Within LDA, CaPt₃Si [I4mm] is found to have an E_f of -0.95 eV/atom.
Within PBEsol, Ru₃Pt₂Ni [P4/mmm] (+1.5% (100) biaxial strain) is found to have a N(E) within ~0.2 eV of EF of 1.361 states/eV per atom, an elastic strain energy of 9.868 meV per atom and a mean biaxial stress (tension positive) of 7.578 GPa.
Within mBEEF, Hf₄Nb₄ZnIn [Cmmm] (remark: doubtful: it includes the strain energy of another functional's geometry) is found to have an E_f of -0.12 eV/atom.
Within HSE06, ordered Ga₀.₂₅Al₀.₇₅Sb₀.₂₅As₀.₇₅ [P3m1] is found to have a theoretical minimum direct energy gap of 0.739 eV.
MgNiTh₂N₄ [Pmm2] was studied in mTASK, where its N(E) within ~0.2 eV of EF equals 0.161 states/eV per atom.
Within HSE06, Nb₃C₂ [P4/mbm] is found to have a theoretical band gap of 0.00 eV.
Within rVV10, Mg₂H₂O₃ [P3̄m1] (under uniaxial strain of -2% in the [112̄0] direction) is found to have a frequency of the lowest Γ-point optical mode (negative values denote imaginary frequencies) of 139.5 cm⁻¹.
Cs₂ScAlTe₄ [C2] was studied in r2SCAN+D3(BJ), where its E_f equals -1.21 eV/atom.
Within GLLB-SC, PbTi₂O₅ [Pmmn] (external pressure of 1.5 GPa) is found to have a theoretical band gap of 3.66 eV.
Within HSE06, K₂NaAgF₆ [Fm3̄m] (remark: doubtful: a missing or small moment may come from starting with too little spin, or none) is found to have a theoretical band gap of 0.00 eV.
Ni₅Sn [R32] was studied in HSE06, where its N(E) within ~0.2 eV of EF equals 0.676 states/eV per atom.
Within rVV10, Ac2YTl3Te6 [C2/m] (remark: doubtful: it includes the strain energy of another functional's geometry) is found to have a formation energy referenced to the R3̄m phases of AcTlTe₂ and YTlTe₂ of 8.643 meV per atom.
Within TASK, TiSi3C4 [P-4m2] is found to have an average electron effective mass of 0.34 m0.
ordered Ba₂AsCl₀.₅Br₀.₅ [P2/m] (keeping the Sr₄As₂ClBr lattice) was studied in r2SCAN, where its mean nearest-neighbour (NN) spacing equals 3.146 Å and its average Ba-site bond length (6 nearest neighbors) equals 3.187 Å.
AlPtS₂ [R3̄m] was studied in OFR2, where its volume equals 17.6 Å³/atom.
Within PBEsol+DMFT, LaNbAl₄ [F4̄3m] is found to have a largest screened d-shell local moment in the paramagnetic phase of 0.159 Bohr magnetons and a max. d-shell μ_inst of 1.780 Bohr magnetons.
Within r2SCAN, BaCuAl6 [P4/mmm] is found to have a volume of 20.4 Å³/atom.
LaLuH₄ [P4/mmm] (superlattice with 1/1 periodicity) was studied in HSE06, where its N(E) within ~0.4 eV of EF equals 0.215 states/eV per atom.
ordered Zn₀.₂₅Cd₀.₇₅Te [R3m] was studied in HSE06, where its volume equals 33.7 Å³/atom.
CuAl₇ [Fmmm] was studied in MS-PBEl, where its N(E) within ~0.2 eV of EF equals 0.337 states/eV per atom.
TiWMoSi₆ [Fmm2] was studied in PET-MAD-S 1.6 (machine-learned potential) (remark: without LO-TO splitting), where its ω_max(Γ) equals 407 cm⁻¹.
PbSi₂CGe₂ [P3m1] (+3% (112̄0) biaxial strain) was studied in PET-OMat-S (machine-learned potential), where its volume equals 22.0 Å³/atom.
ordered Mg₀.₂₅Zn₀.₇₅Se₀.₅S₀.₂₅Te₀.₂₅ [Cm] was studied in PBEsol, where its transverse elastic wave velocity in the polycrystal equals 2.230 km s⁻¹ and its Debye characteristic temperature from elastic data equals 258.6 K.
MnGa₂S₄ [I4̄] (+3% (001) biaxial strain) was studied in SevenNet-0 (machine-learned potential), where its volume equals 23.1 Å³/atom. Experiment gives unstrained MnGa2S4 (C2/c) a volume of 20.77 Å³/atom (diffraction).